Measurements on Ag2Se (P212121) find a volume of 19.86 Å³/atom (290 K, diffraction). With DFT-r2SCAN, we obtain for Ag2Se (space group #63) an average volume per atom of 19.2 Å^3/atom.
Calculations on Sr9B8O7N12 (space group #6) with r2SCAN+rVV10 yield an average volume per atom of 13.7 Å^3/atom.